{"compound": "Sr2PtTeO6", "space_group": "I4/m", "system": "at 2 GPa", "method": "PBE", "volume [Å³/atom]": 13.7}
{"compound": "A7 antimony", "system": "-1% uniaxial strain along [11-20]", "method": "PBEsol", "lattice constant a [Å]": 4.313, "lattice constant c [Å]": 11.05, "density [g/cm³]": 6.862, "mean distance to the nearest neighbour [Å]": 2.913, "shortest distance from Sb to its first shell of neighbours [Å]": 2.913, "longest distance from Sb to its first shell of neighbours [Å]": 3.286, "expt.": "unstrained Sb (R-3m): a = 4.308, c = 11.274 Å; unstrained Sb (hexagonal, R-3m): density = 6.69 g/cm³ (293 K)"}
{"compound": "hafnium titanium vanadium oxide (Hf2TiVO8)", "space_group": "Cm, no. 8", "method": "PBE", "remark": "doubtful", "hole mass (harmonic mean over directions) [m_e]": 5.297}
{"compound": "Ba2AlTaO6 (barium aluminum tantalate)", "space_group": "Fm-3m, no. 225", "method": "PBE", "bulk modulus [GPa]": 161}
{"compound": "MgSn3O4", "space_group": "Pm", "system": "on the lattice of MgZn3O4", "method": "PBEsol", "density of states within about 0.2 eV of the Fermi level [states/eV per atom]": 0.104}
{"compound": "monoclinic zirconia", "space_group": "P21/c, no. 14", "method": "r2SCAN", "remark": "doubtful: it includes the strain energy of another functional's geometry", "formation energy [eV/atom]": -3.75, "expt.": "formation enthalpy = -263.1 kcal/mol (monoclinic, 298 K)"}
{"compound": "In3GaSe3S", "space_group": "P3m1", "system": "-0.8% biaxial strain in the (0001) plane", "method": "GW (G0W0@PBEsol)", "theoretical band gap [eV]": 1.17}
{"compound": "hafnium zirconium titanium nitride (HfZrTiN3)", "space_group": "Imm2, no. 44", "system": "+1.5% uniaxial strain along [100]", "method": "LDA", "density of states within about 0.2 eV of the Fermi level [states/eV per atom]": 0.373}
{"compound": "WMoO6", "space_group": "P4/mmm", "system": "at 4 GPa", "method": "r2SCAN", "volume [Å³/atom]": 13.5}
{"compound": "tin tungsten oxide (SnWO5)", "space_group": "Pmm2, no. 25", "method": "PBE", "volume [Å³/atom]": 13.4}
{"compound": "yttrium scandium nitride (YScN2)", "space_group": "P4/mmm, no. 123", "method": "PBEsol", "remark": "without LO-TO splitting", "highest zone-center phonon [cm-1]": 525}
{"compound": "LaFeO3 (lanthanum ferrite)", "space_group": "Imma, no. 74", "method": "PBEsol", "magnetic moment [μB/atom]": 0.59, "expt.": "LaFeO3 (orthorhombic perovskite, Pnma): saturation moment per atom = 0.0088 μB (single crystal, in a saturating field, weak ferromagnetic moment of canted antiferromagnet, bulk)"}
{"compound": "ordered Ga0.5Al0.5Sb", "space_group": "P-4m2, no. 115", "method": "PBE", "volume [Å³/atom]": 30.1}
{"compound": "ordered In0.5Ga0.5P", "space_group": "P3m1, no. 156", "method": "HSE06", "theoretical band gap [eV]": 1.50, "expt.": "In0.5Ga0.5P (phase not stated): band gap = 1.83 eV (p-type layer in tandem cell)"}
{"compound": "LuTaO4 (lutetium tantalate)", "space_group": "P21/c, no. 14", "method": "PBE", "remark": "doubtful", "hole mass (harmonic mean over directions) [m_e]": 2.857}
{"compound": "rock-salt NaBr", "space_group": "Fm-3m", "system": "+3% biaxial strain in the (001) plane", "method": "PBEsol", "volume [Å³/atom]": 27.4, "expt.": "unstrained NaBr (Fm-3m): volume = 26.64 Å³/atom (diffraction)"}